PET-OMat-S (machine-learned potential) predicts that SnGeSi₂O₈ (P1) (+3% biaxial strain in the (001) plane, other dimensions held) has a strain energy of 10.24 meV per atom and a mean biaxial stress (tension positive) of 3.235 GPa.

MACE-MPA-0 (machine-learned potential) gives a 2D sheet of WMoTe₄ (+2% uniaxial strain along a shortest lattice vector, other dimensions held) a strain energy of 2.915 meV per atom and a uniaxial membrane stress (negative in compression) of 1.247 N/m.

GGA-PBE gives Ta3Ni3Ge2Si (P-6) (remark: doubtful: it includes the strain energy of another functional's geometry) an E_f of -0.42 eV atom⁻¹.

GGA-PBE predicts that alpha-LiFeO2-type lithium indium oxide (-1.2% biaxial strain in the (001) plane) has a lowest ω_opt(Γ) (< 0 if imaginary) of 123.3 cm-1, a relative permittivity εr (electronic contribution, averaged over directions) of 4.350, a mean long-wavelength refractive index of 2.086 and a Δn (ne − no) of 0.008.

GGA-PBE predicts that SnTaGe₂ (P3m1) has a near-Fermi-level density of states (DOS, window half-width ≈ 0.2 eV) of 0.652 states/eV per atom and an average vF of 3.127 10⁵ m/s.

r2SCAN meta-GGA gives Pt₃CoGeSi₃ (Pm) a cell volume per atom of 14.5 Å³/atom.

SevenNet-l3i5 (machine-learned potential) gives BaZn₄Si₃ (P4/mmm) an elastic stiffness c44 of 28.60 GPa, a Poisson's ratio (Hill) of 0.331, a polycrystalline longitudinal elastic wave velocity vl of 4.112 km/s, a transverse sound velocity vt of the polycrystalline aggregate of 2.065 km/s and a θD from elastic constants of 256.3 K.

PET-MAD-S 1.6 (machine-learned potential) gives MgZnSe2 (R3m) a lowest ω_opt(Γ) (< 0 if imaginary) of 56.17 cm-1.

MACE-MPA-0 (machine-learned potential) predicts that HfNb₃S₈ (Cmmm) (remark: without LO-TO splitting) has a highest Γ-point phonon frequency of 368 cm-1.

MACE-MPA-0+D3(BJ) (machine-learned potential) gives Sb₄S₃Se₃ (Pmc2₁) (+2.4% uniaxial strain along [001]) a cell volume per atom of 25.9 Å³/atom.

PBE+D3(BJ)+U gives MgCdZn2S4 (P3m1) (+0.75% uniaxial strain along [11-20]) a cell volume per atom of 21.1 Å³/atom.

GGA-PBEsol predicts that NaLaTi2O6 (I-42m) has a cell volume per atom of 11.4 Å³/atom.

GGA-PBEsol predicts that WRe7 (Pmmm) (+1.5% uniaxial strain along [100]) has a near-Fermi-level density of states (DOS, window half-width ≈ 0.2 eV) of 0.807 states/eV per atom, a strain energy of 4.695 meV per atom and a stress along the uniaxial loading direction (positive for tension) of 6.739 GPa.

Stillinger-Weber (force field) predicts that HgZnTe₂ (R3m) (+3% biaxial strain in the (0001) plane) has a lowest ω_opt(Γ) (< 0 if imaginary) of 43.55 cm-1.

DFT-LDA gives In₂AlPAs₂ (Cm) (+0.8% uniaxial strain along [010]) a first-shell Al bond distance (max.) of 2.464 Å and an average transverse strain of -0.226 %.

PET-OMat-S (machine-learned potential) gives SnSiGe₂ (R3m) (+1% biaxial strain in the (10-10) plane) a cell volume per atom of 26.2 Å³/atom.

rev-vdW-DF2 gives cadmium(II) chloride (R-3m) (on the lattice of CdBr2) an elastic stiffness c33 of 0.70 GPa, an elastic stiffness c44 of 1.75 GPa and a Poisson's ratio (Hill) of 0.193.

In the lab, FeNi (P4/mmm) shows a volume of 11.49 Å³/atom (diffraction). SevenNet-0 (machine-learned potential) gives FeNi (R-3m) a cell volume per atom of 11.3 Å³/atom.

MACE-MPA-0 (machine-learned potential) gives Cd₃ZnS₄ (Cm) (+2.4% uniaxial strain along [100]) a cell volume per atom of 24.8 Å³/atom.

r2SCAN+D3(BJ) gives SnPtS₂Se₂ (P3m1) (+1.2% uniaxial strain along [1-100]) a cell length a of 3.710 Å, a lattice constant c of 22.98 Å, a density of 6.545 g cm⁻³, a mean NN distance of 2.530 Å, a shortest Sn nearest-neighbour distance of 2.571 Å and a first-shell Sn bond distance (max.) of 2.687 Å.

GGA-PBEsol predicts that orthorhombic chromium monoboride (-1% uniaxial strain along [010]) (remark: without LO-TO splitting) has a highest Γ-point phonon frequency of 841 cm-1.

BLYP predicts that SbAlP2 (R3m) (remark: doubtful: it includes the strain energy of another functional's geometry) has an E_f of -0.23 eV atom⁻¹.

GGA-PBE gives WMoSe₄ (P-6m2) (remark: doubtful: it includes the strain energy of another functional's geometry) an E_f of -0.61 eV atom⁻¹.

GGA-PBEsol predicts that In₃GaAl₂Sb₆ (Cm) (-1.2% uniaxial strain along [100]) has a cell length a of 14.68 Å, a unit-cell edge length b of 4.493 Å, a lattice constant c of 12.68 Å, a density of 5.251 g cm⁻³, a mean NN distance of 2.692 Å and a shortest In nearest-neighbour distance of 2.776 Å.